1. Ba2ZnO3 (C2/c): HSE06 magnetization M 0.00 μ_B/atom
2. BiInSe₃ (bismuth indium selenide) (R3m, No. 160): HSE06 theoretical lowest direct bandgap 1.27 eV, theoretical band gap in the presence of spin-orbit coupling 0.65 eV; vs observed: BiInSe3 (alloy, R-3m): band gap = 0.85 eV (film, optical)
3. Ba₄Hf₃O₁₀ (barium hafnium oxide) (I4/mmm, No. 139): r2SCAN formation energy per atom -3.58 eV per atom
4. Ag₂HgGeTe₂S₂ (C2, No. 5): HSE06 theoretical lowest direct bandgap 1.11 eV, theoretical band gap in the presence of spin-orbit coupling 0.97 eV
5. TiNbB3 (Cmcm): r2SCAN theoretical Eg 0.00 eV
6. tau4-FeAl₃Si₂(110) surface (Pbcn, No. 60), spin-restricted: PBEsol surface formation energy 1.45 J m⁻²
7. Mg₃ZnS₄ (magnesium zinc sulfide) (P4̄3m, No. 215): G0W0 with the Bethe-Salpeter equation (from r²SCAN) theoretical Eg^opt (G0W0+BSE) 4.77 eV, lowest direct excitonic transition energy from G₀W₀ and the Bethe–Salpeter equation 4.77 eV, theoretical exciton binding energy Eb accounted for in the optical band gap 0.23 eV
8. Ti₄CN₃(011̄8) surface (R3̄m, No. 166): r2SCAN work function Φ 3.04 eV